TiVO3 [R-3, rhombohedral] was studied in DFT-PBE (remark: not the ground state), where its a equals 5.038 Å and its c-axis length equals 14.06 Å.

Within vdW-DF, a neutral S interstitial in FeCr2S4 [Fd-3m, cubic] (28-atom supercell) is found to have a DOS near EF (about ±0.4 eV) of 0.560 states/eV per atom, a spin polarization near the Fermi level of 47.23 %, a M_tot per cell of 8.164 μB and a highest spin moment of any atom of 2.854 μB.

InGa3As4 [P-43m, cubic] was studied in DFT (LDA), where its theoretical energy gap between occupied and unoccupied states equals 0.000 eV.

WMoGe2Si2 [Cm, monoclinic] was studied in DFT-PBE, where its shortest interatomic contact equals 2.635 Å.

Sr4Nb2TiPbO12 [P4/mmm, tetragonal] was studied in MS2 (remark: doubtful: it includes the strain energy of another functional's geometry), where its formation energy per atom equals -2.79 eV/atom.

The (100) surface of Zn3STe2 [I-4m2, tetragonal] (slab thickness = 4.2 Å) was studied in DFT-PBE, where its surface energy σ equals 0.20 J/m2.

Experimentally, Y2Si2O7 (C2/m) has a = 6.875, b = 8.97, c = 4.721 Å (powder diffraction, on the paper's own axes). Within DFT-PBEsol, β-Y2Si2O7 [C2/m, monoclinic] is found to have an a of 6.854 Å, a lattice constant b of 8.966 Å and a c-axis length of 4.740 Å.

Within r2SCAN+rVV10, an isolated sheet of GeO [P4/nmm, tetragonal] (layer number N = 1) is found to have a theoretical band gap of 2.73 eV.

Within r2SCAN+D4, an isolated sheet of In4TeSeS2 [Cm, monoclinic] (layer number N = 1) (remark: doubtful) is found to have an ionization potential of 5.87 eV.

A (11-20)-oriented film of MoN (thickness of about 7 Å, with substitution of the outermost Mo by Nb) was studied in DFT-PBE, where its density of states at the Fermi level equals 0.556 states/eV per atom.

Within rVV10, a neutral W-site vacancy (site 2 of 4) in W4SeTe7 [Cm, monoclinic] (24 atoms per supercell, pure elements as reference) is found to have a formation enthalpy of 1.91 eV.

A neutral F interstitial defect in HfZnO3 [R32, rhombohedral] (40-atom supercell) was studied in DFT-PBEsol (remark: doubtful: the moment doesn't fit the electron count, so bands are partly filled on this k-mesh), where its M_tot per cell equals 0.832 μB and its highest spin moment of any atom equals 0.123 μB.

Within DFT-PBEsol, a (101) film of CaCo2As2 (about 11 Å thick (on the ordered crystal's own axes), with Ge for the outermost As) is found to have a DOS near EF (about ±0.2 eV) of 0.824 states/eV per atom.

TiNiSi [F-43m] was studied in DFT-PBE (remark: doubtful), where its ε∞ (isotropic average) equals 21.64 and its mean long-wavelength refractive index equals 4.652.

Ba2TiNbS6 [P-3m1, trigonal] was studied in MACE-MPA-0 (machine-learned potential), where its atomic volume equals 23.7 A^3/atom.

The (11-20) surface of RuIr [P-6m2, hexagonal] (slab thickness = 8.1 Å) was studied in DFT-PBEsol, where its average nearest-neighbour interatomic distance equals 2.573 Å, its slab thickness between the outermost nuclei equals 6.527 Å and its shortest interatomic contact equals 2.569 Å.

Within DFT-PBEsol, an isolated sheet of MoSe2 (-1% in-plane biaxial strain) is found to have an ionization potential of 5.34 eV.

An isolated sheet of YCl [R-3m, rhombohedral] (2 monolayers) was studied in r2SCAN+D3(BJ), where its energy of cleavage equals 0.23 J/m2.

D022 VAl3 was studied in DFT-PBEsol (remark: doubtful), where its DOS near EF (about ±0.2 eV) equals 0.216 states/eV per atom.

A (100)-oriented film of YScN2 (~8 Å thick ({110} of the parent cubic lattice), outermost Y replaced by La) was studied in DFT-PBE, where its WF equals 2.48 eV.

P substituting for O (site 4 of 4) in BaSrTi2O6 [Pm] (1 in 18) was studied in DFT-PBEsol (remark: doubtful), where its M_tot per cell equals 0.500 μB and its highest spin moment of any atom equals 0.159 μB.

Sb incorporated on the Te sublattice (next to 3 Mo) in WMoTe4 [P-6m2, hexagonal] (site fraction 1/16) was studied in DFT (LDA), where its theoretical widest gap in the density of states around EF equals 0.417 eV and its theoretical energy gap between occupied and unoccupied states equals 0.000 eV.

EuTe [Fm-3m, cubic] was studied in DFT (LDA) (remark: doubtful), where its DOS near EF (about ±0.2 eV) equals 0.646 states/eV per atom and its spin polarization near the Fermi level equals 81.07 %.

Within PBE+D3(BJ), an isolated sheet of BiSbI6 [R3, rhombohedral] (3 monolayers) is found to have an average nearest-neighbour interatomic distance of 3.042 Å, a separation of the outermost nuclei along the surface normal of 17.34 Å and an average layer spacing d_avg of 6.870 Å.

The (010) surface of Al2B3P5 [Cm, monoclinic] (slab thickness = 6.8 Å) was studied in DFT (LDA), where its conduction band minimum below the vacuum level equals 4.92 eV.

Within DFT-PBEsol, Hf substituting for Sc in Y2ScInN4 [R-3m] (1 in 4) (remark: doubtful) is found to have a substitution energy E_sub of -0.48 eV.

Within DFT (LDA), an isolated sheet of CdSiCl6 [R3, rhombohedral] (2 monolayers) (remark: doubtful) is found to have a conduction band minimum below the vacuum level of 4.21 eV.

Within optB88-vdW, AsSbSTe2 [R3m, rhombohedral] (remark: doubtful: the k-points may have missed a band edge, or a crossing of bands) is found to have a theoretical widest gap in the density of states around EF of 0.308 eV and a theoretical energy gap between occupied and unoccupied states of 0.308 eV.

Within optB86b-vdW, a neutral Ge-site vacancy (site 4 of 5) in Sn2Si3Ge5 [Cm, monoclinic] (30-atom supercell) (remark: doubtful) is found to have a M_tot per cell of 0.462 μB and a highest spin moment of any atom of 0.056 μB.

Within PET-OMat-S (machine-learned potential), the (11-20) surface of In4AlP2As3 [R3m, rhombohedral] (slab thickness = 6.4 Å) is found to have a surface energy σ of 0.52 J/m2.

An isolated sheet of HfSn2Se6 [C2/m, monoclinic] (2 monolayers) was studied in GLLB-SC, where its theoretical minimum direct energy gap equals 1.374 eV.

I substituting for Se (site 1 of 3) in Mo2SSe3 [P-6m2] (5.56% I) was studied in DFT (LDA), where its theoretical energy gap between occupied and unoccupied states equals 0.000 eV.